Calculated properties

L12 FePd3 (Pm-3m) (+2.4% biaxial strain in the (110) plane) was studied in r²SCAN, where its total magnetic moment per atom equals 1.11 Bohr magnetons per atom. Experiment gives unstrained FePd3 (Pm-3m) a saturation moment per atom of 1.09 μB (experimental moment per formula unit).
Within r²SCAN, tetragonal As2In3N (I-4m2) is found to have an arithmetic mean of the Voigt and Reuss shear moduli of 31.30 GPa, a modulus of elasticity (Hill average) of 82.36 GPa, a C11 of 129.2 GPa, a C12 of 40.37 GPa, a C13 of 60.12 GPa and a C33 of 93.10 GPa.
orthorhombic scandium aluminum nitride (Sc2AlN3) (Immm) (+1% biaxial strain in the (001) plane) was studied in GGA-PBE, where its hole eff. mass (directional harmonic avg.) equals 0.408 m_0.
orthorhombic BeHg2 intermetallic (Amm2) was studied in GGA-PBE, where its heat of formation equals 0.32 eV/atom.
Within GGA-PBEsol, zinc-blende GaAs (F-43m) is found to have a volume per atom of 22.7 A^3/atom. Experimentally, it has a volume of 22.59 Å³/atom (diffraction).
Within GGA-PBE, MgZnAl4O8 (F-43m) (remark: doubtful) is found to have a hole eff. mass (directional harmonic avg.) of 1.070 m_0.
H4AlNF4 (I4/mcm) was studied in PBE0, where its theoretical bandgap equals 9.61 eV.
Within GGA-PBE, cubic cadmium zinc gallium oxide (CdZnGa4O8) (F-43m) (-1.2% uniaxial strain along [110]) is found to have an effective mass of electrons of 0.22 m_0.
Within GGA-PBE, monoclinic potassium silver selenide (KAg3Se2) (C2/m) (-1.5% biaxial strain in the (010) plane) is found to have a volume per atom of 24.4 A^3/atom. Experiment gives unstrained KAg3Se2 (C2/m) a volume of 23.98 Å³/atom (diffraction).
Within MACE-MPA-0 (machine-learned potential), cubic HgTiPt2 intermetallic (Fm-3m) is found to have a volume per atom of 17.2 A^3/atom.
Within MACE-MPA-0 (machine-learned potential), trigonal copper indium aluminum oxide (Cu2InAlO4) (P-3m1) is found to have an arithmetic mean of the Voigt and Reuss shear moduli of 42.74 GPa, a modulus of elasticity (Hill average) of 115.6 GPa, a C11 of 172.8 GPa, a C12 of 81.50 GPa, a C13 of 87.94 GPa and a C33 of 378.5 GPa.
cubic cesium cerium fluoride (Cs3CeF6) (Fm-3m) was studied in GGA-PBE, where its maximum local spin moment equals 0.917 Bohr magnetons.
Within BLYP+D3, wurtzite InP (P63mc) (remark: without LO-TO splitting) is found to have a top zone-centre optical mode of 316 1/cm. Measurements on InP (zinc blende (B3), F-43m) find a highest zone-centre phonon of 306.9 cm⁻¹ (confocal micro-Raman).
hexagonal LaCl3 (P63/m) was studied in HSE, where its theoretical direct gap Eg,dir equals 5.689 eV. In experiments on LaCl3 (P63/m), the band gap is 7.0 eV.
triclinic Pb5S4Se2Sn (P1) (+1% biaxial strain in the (001) plane, other dimensions held) was studied in GGA-PBEsol (remark: doubtful: the gap is so narrow that the bands may be crossed or inverted), where its theoretical bandgap equals 0.13 eV.
orthorhombic WFe intermetallic (Cmmm) (+2% uniaxial strain along [001]) was studied in GGA-PBEsol, where its a-axis lattice constant equals 3.099 Å, its unit cell dimension b equals 4.184 Å, its cell parameter along the c axis equals 4.161 Å, its density equals 14.76 g/cc, its mean nearest-neighbour (NN) spacing equals 2.594 Å and its d_min(Fe–first shell) equals 2.594 Å.
tetragonal Pb2SSe (P4/mmm) (-1% uniaxial strain along [001]) was studied in GGA-PBE, where its E_strained − E_unstrained equals 1.119 meV per atom and its uniaxial stress (tension positive) equals -1.247 GPa.
AlB2-type HfB2 (P6/mmm) (+1.6% uniaxial strain along [0001]) was studied in optB88-vdW (remark: without LO-TO splitting), where its top zone-centre optical mode equals 802 1/cm.
Within GFN1-xTB (tight binding), Ga2AlP3 (Cm) is found to have a ΔE relative to the Imm2 configuration of 2.693 meV per atom.
Within PET-OMat-S (machine-learned potential), orthorhombic titanium tantalum vanadium silicide (Ti2TaVSi4) (Pmmm) is found to have a heat of formation of -0.39 eV/atom.
tetragonal lead iron tantalum oxide (Pb2FeTaO6) (P4/mmm) was studied in MACE-MPA-0 (machine-learned potential) (remark: not the ground state), where its volume per atom equals 13.3 A^3/atom.
Within GGA-PBEsol, a two-dimensional structure of aluminum nitride (AlN) is found to have a lowest optical phonon frequency at Γ (imaginary shown as negative) of 407.5 1/cm.
Within r²SCAN, tetragonal sodium lanthanum hafnium oxide (NaLaHf2O6) (P4/mmm) is found to have a density of 7.552 g/cc, a mean nearest-neighbour (NN) spacing of 2.192 Å, an a-axis lattice constant of 4.052 Å, a cell parameter along the c axis of 8.234 Å and a mean Hf-site bond distance (CN = 6) of 2.050 Å.
trigonal Co6Pd intermetallic (P-3m1) was studied in GGA-PBEsol, where its volume per atom equals 11.1 A^3/atom.